First-principles data

With HISS+SOC, we obtain for trigonal In5AlAs2Sb4 (P3m1) (remark: doubtful: the gap is so narrow that the bands may be crossed or inverted) a calculated direct band gap of 0.097 eV.
With hybrid DFT (HSE06), we obtain for L12 Mn3Ge (Pm-3m) (+2% biaxial strain in the (001) plane) (remark: doubtful) a lowest ω_opt(Γ) (< 0 if imaginary) of 138.5 cm^-1.
With DFT (PBEsol), we obtain for triclinic ordered CaBr3.5Cl0.5 (P1) an ε_s of 15.3.
With DFT (PBEsol), we obtain for tetragonal VAu4 (I4/mmm) (under biaxial strain of +3% in the (001) plane) a DOS within ~0.2 eV of E_F of 0.644 states/eV per atom, a total energy per atom referenced to zero strain of 12.37 meV atom⁻¹ and an average in-plane normal stress (+ tensile, − compressive) of 3.523 GPa.
With DFT (PBEsol), we obtain for orthorhombic Na2InI3 (Immm) a calculated electronic band gap of 2.12 eV.
With DFT (r2SCAN), we obtain for hexagonal La2Cu2GeZn (P-6m2) a ΔH_f of -0.48 eV per atom.
Calculations on rhombohedral SrCu4Ag (R3m) with hybrid DFT (HSE06) (remark: doubtful) yield a ΔH_mix relative to SrAg5 (F-43m) and SrCu5 (F-43m) of 16.17 meV atom⁻¹.
Calculations on cubic Mg3GaO (Pm-3m) with DFT (PBEsol) yield a lowest ω_opt(Γ) (< 0 if imaginary) of 158.5 cm^-1, an electron-phonon coupling constant λ of 0.422 and an electronic mean free path ℓ at 300 K of 10.50 nm.
Calculations on monoclinic Ca2V2O7 (C2/m) with DFT (PBEsol) yield a calculated direct band gap of 3.321 eV. Experimentally, Ca2V2O7 (P-1) has a band gap of 2.67 eV (powder, UV-visible absorption edge).
With hybrid DFT (HSE06), we obtain for trigonal ReFePd (P3m1) (remark: not the ground state; doubtful) a ΔH_f of 0.76 eV per atom.
Calculations on rhombohedral Al7N2P4As (R3m) with DFT (PBEsol) yield a B_0 of 96 GPa.
Calculations on cubic La4Pd3PtBi4 (P-43m) with DFT (PBEsol) yield a B_0 of 82 GPa.
With SCAN+rVV10, we obtain for orthorhombic BaYAgTe3 (Cmcm) a calculated direct band gap of 1.346 eV.
Calculations on Sc4ZrN4 (I4/m) with DFT (PBEsol) (remark: without LO-TO splitting) yield a highest-frequency Γ mode without LO–TO splitting of 545 cm^-1.
With hybrid DFT (HSE06), we obtain for rhombohedral FrOsF6 (R-3m) a calculated electronic band gap of 3.72 eV.
Calculations on orthorhombic K2CuBr (Cmcm) with PET-MAD-S 1.6 (machine-learned potential) yield a ΔH_f of -0.83 eV per atom.
Calculations on SnGe3Se3Te (Pm) (-2.4% biaxial strain in the (001) plane) with LC-ωPBE yield a calculated direct band gap of 4.416 eV.
With DFT (PBEsol), we obtain for tetragonal In2Ga3As4P (I-4m2) a V/N of 24.3 Å^3/atom.
Calculations on cubic NbO (Pm-3m) (+1% strain applied along the [111] axis) with WC yield a DOS within ~0.2 eV of E_F of 0.385 states/eV per atom.
Calculations on rhombohedral PbGe4SiN8 (R3m) with HISS yield a calculated electronic band gap of 2.57 eV.
Calculations on orthorhombic Sc2PdAuAg2 (Amm2) with DFT (r2SCAN) yield a DOS within ~0.4 eV of E_F of 0.444 states/eV per atom, a max. Γ phonon freq. (computed cell) of 242.6 cm^-1 and a ΔH_mix relative to ScAuAg (I4mm) and ScPdAg (I4mm) of -2.791 meV atom⁻¹.
Calculations on Li4OBr2 (I4/mmm) (+2.25% uniaxial strain along [110]) with hybrid DFT (HSE06) (remark: without LO-TO splitting) yield a highest-frequency Γ mode without LO–TO splitting of 543 cm^-1.
Calculations on monoclinic Pb5HgSe6 (C2/m) with DFT (PBEsol) yield a V/N of 27.5 Å^3/atom.
Calculations on monoclinic ordered Mo0.75W0.25O3 (Cm) (under biaxial strain of -2.4% in the (001) plane) with DFT (PBEsol) yield a V/N of 13.8 Å^3/atom.
With DFT (PBEsol), we obtain for In2GaNAs2 (I-4m2) a lowest ω_opt(Γ) (< 0 if imaginary) of 51.58 cm^-1.
With DFT (PBEsol), we obtain for tetragonal CuFeSb (P4/nmm) a spin polarization near the Fermi level of -13.59 %, a Voigt–Reuss–Hill shear modulus of 50.16 GPa, an isotropic Young's modulus in the Voigt–Reuss–Hill (VRH) scheme of 131.6 GPa, an elastic constant C11 of 167.8 GPa, an elastic constant C12 of 100.7 GPa and an elastic constant C13 of 75.75 GPa.
Calculations on tetragonal Al2SnSe (I-42d) with DFT (PBEsol) yield a Voigt–Reuss–Hill shear modulus of 24.05 GPa, an isotropic Young's modulus in the Voigt–Reuss–Hill (VRH) scheme of 62.28 GPa, an elastic constant C11 of 70.27 GPa, an elastic constant C12 of 42.67 GPa and an elastic constant C13 of 38.92 GPa.
Calculations on tetragonal TiRu2Ni (P4/mmm) with DFT (r2SCAN) yield a D_calc of 9.768 g cm⁻³, an avg. NN distance r_NN of 2.635 Å, an a-axis length of 3.780 Å, a c-axis lattice parameter of 3.672 Å and an average distance from the Ti site to its 12 nearest neighbors of 2.648 Å.
With WC, we obtain for NiIn2 (Fm-3m) (+1% biaxial strain in the (001) plane) a lowest ω_opt(Γ) (< 0 if imaginary) of 144.2 cm^-1.
With DFT (r2SCAN), we obtain for rhombohedral Cd3MgS2Te2 (R3m) a ΔH_f of -0.80 eV per atom.
Calculations on tetragonal W5Cr (P4/mmm) with HISS yield a lowest ω_opt(Γ) (< 0 if imaginary) of 95.81 cm^-1.
With BEEF-vdW, we obtain for Ba3Au2Zn2As4 (P-3m1) (-1.5% uniaxial strain along [1-100]) a total energy per atom referenced to zero strain of 1.399 meV atom⁻¹ and a tension-positive uniaxial stress of -1.139 GPa.